Compound & Space group & Case & Method & Remark & Result & measured \\
\hline
Ir$_{3}$NiRu$_{2}$Sc$_{6}$ & C2/m, monoclinic & uniaxial [010] strain of +3%, laterally clamped & HSE06 & - & density of states within about 0.4 eV of the Fermi level 0.287 states/eV per atom; energy relative to the unstrained cell 12.56 meV/atom; uniaxial stress, positive in tension 7.991 GPa & - \\
Cl$_{2}$Rb & I4/mmm, tetragonal & in the CsCl$_{2}$ lattice & r2SCAN+D4 & without LO-TO splitting & highest zone-center phonon frequency 366 cm-1 & - \\
NbTa3 & P4/mmm & on the lattice of NbMo3 & PBEsol & - & density of states within about 0.2 eV of the Fermi level 1.199 states/eV per atom; mean Fermi velocity 5.833 10⁵ m/s & - \\
CGe$_{3}$Sn$_{4}$ & Amm2, orthorhombic & - & HSE06 & - & formation energy 0.57 eV/atom & - \\
BaPo$_{3}$SSr$_{5}$Te$_{2}$ & Cm, monoclinic & - & r2SCAN & doubtful & mean electron effective mass 0.38 m_e & - \\
F$_{6}$KRh & R$\bar{3}$, rhombohedral & at 15 gigapascals & PET-OMat-S (machine-learned potential) & without LO-TO splitting & highest zone-center phonon frequency 656 cm-1 & - \\
GeMoO$_{2}$ & C2/m, monoclinic & in the MoSnO$_{2}$ lattice & LDA+U & - & density of states within about 0.4 eV of the Fermi level 0.420 states/eV per atom; largest spin moment on one atom 2.392 μB & - \\
PtRu & Pmma, orthorhombic & in the RuRh lattice & r2SCAN & - & phonon-limited resistivity at 300 K 15.8 μΩ cm & - \\
As$_{2}$LaNi$_{2}$ & I4/mmm, tetragonal & ε$_{biax}$ = +1.5% in the (001) plane & LDA & - & volume 16.6 Å³/atom & - \\
AuGaZr & F$\bar{4}$3m, cubic & +0.75% axial strain in the [001] direction & DD-PBE0 & - & calculated smallest direct gap 0.749 eV & - \\
chalcopyrite CuGaTe2 & I-42d & +3% uniaxial strain along [100], other dimensions held & PBEsol & - & calculated smallest direct gap 0.185 eV & CuGaTe2 (I-42d): band gap 1.24 eV (300 K, p-type) \\
AgO$_{5}$PZr & C2/c, monoclinic & - & r2SCAN+D3(BJ) & - & mean electron effective mass 0.55 m_e & - \\
BeCd$_{2}$MgTe$_{4}$ & P$\bar{4}$2m, tetragonal & ε$_{biax}$ = +1.6% in the (001) plane & r2SCAN & - & static dielectric constant 9.6 & - \\
Al$_{2}$BaSe$_{2}$Te$_{2}$ & Cccm, orthorhombic & -2% axial strain in the [100] direction & PBEsol & - & lowest optical phonon at the zone centre (negative if imaginary) 24.67 cm⁻¹; mean electronic relative permittivity 6.395; long-wavelength refractive index (mean over directions) 2.529 & - \\
GdKTe$_{2}$ & R$\bar{3}$m, rhombohedral & -0.8% axial strain in the [0001] direction & TASK & - & largest spin moment on one atom 6.784 μB & - \\
CaMgS$_{2}$ & P4/mmm, tetragonal & - & PET-MAD-S 1.6 (machine-learned potential) & - & elastic Debye temperature 508.4 K & - \\
S$_{3}$SeSn$_{2}$ & R$\bar{3}$m, rhombohedral & - & rVV10 & - & volume 25.0 Å³/atom & - \\
AuCoTe$_{2}$ & P6$_{3}$/mmc, hexagonal & - & PBEsol & - & volume 23.3 Å³/atom & - \\
Cu$_{3}$Sn & Pm$\bar{3}$m, cubic & - & r2SCAN & - & volume 14.0 Å³/atom & Cu3Sn (Cmcm): volume 14.27 Å³/atom (293 K, diffraction) \\
Ag$_{2}$CoS$_{4}$Sn & I$\bar{4}$2m, tetragonal & - & r2SCAN & not the ground state & volume 22.5 Å³/atom & - \\
O$_{4}$SiSr$_{2}$ & I4/mmm, tetragonal & - & mBJ & - & calculated smallest direct gap 6.383 eV & - \\
In6As5N & P31m & +1% biaxial strain in the (10-10) plane & CHGNet 0.3.0+D3(BJ) (machine-learned potential) & - & volume 25.7 Å³/atom & - \\
TaNi2As2 & P-3m1 & - & r2SCAN & - & resistivity times mean free path, ρλ (along c) 14.56 10⁻¹⁶ Ω m² & - \\
BeZn2Se3 & P3m1 & - & r2SCAN & - & volume 20.9 Å³/atom & - \\
Ba$_{2}$GaO$_{6}$Ru & Fm$\bar{3}$m, cubic & - & r2SCAN & not the ground state & largest spin moment on one atom 1.712 μB & - \\
Bi$_{4}$HgSn$_{2}$Zn & I$\bar{4}$, tetragonal & - & LDA & - & lowest optical phonon at the zone centre (negative if imaginary) 16.36 cm⁻¹ & - \\
BrCoO$_{6}$Sr & P312, trigonal & +1% axial strain in the [0001] direction & r2SCAN & - & volume 12.5 Å³/atom & - \\
Y3Se2SF3 & R32 & - & WC & - & volume 17.2 Å³/atom & - \\
CHf$_{3}$N$_{3}$Ta & Immm, orthorhombic & - & r2SCAN & - & density 13.89 g/cm³; mean distance to the nearest neighbour 2.238 Å; lattice constant a 4.494 Å; lattice constant b 4.526 Å; lattice constant c 9.059 Å; mean distance from the Ta site to its 6 nearest neighbours 2.265 Å & - \\
C49 Si$_{2}$Zr & - & - & r2SCAN & - & volume 16.8 Å³/atom & volume 16.79 Å³/atom (diffraction) \\
MgPb$_{2}$SnTe$_{4}$ & R$\bar{3}$m, rhombohedral & - & r2SCAN & - & lowest optical phonon at the zone centre (negative if imaginary) 35.72 cm⁻¹ & - \\
Cd$_{2}$Mg$_{2}$S$_{3}$Te & R3m, rhombohedral & - & PBEsol & - & calculated band gap 0.27 eV & - \\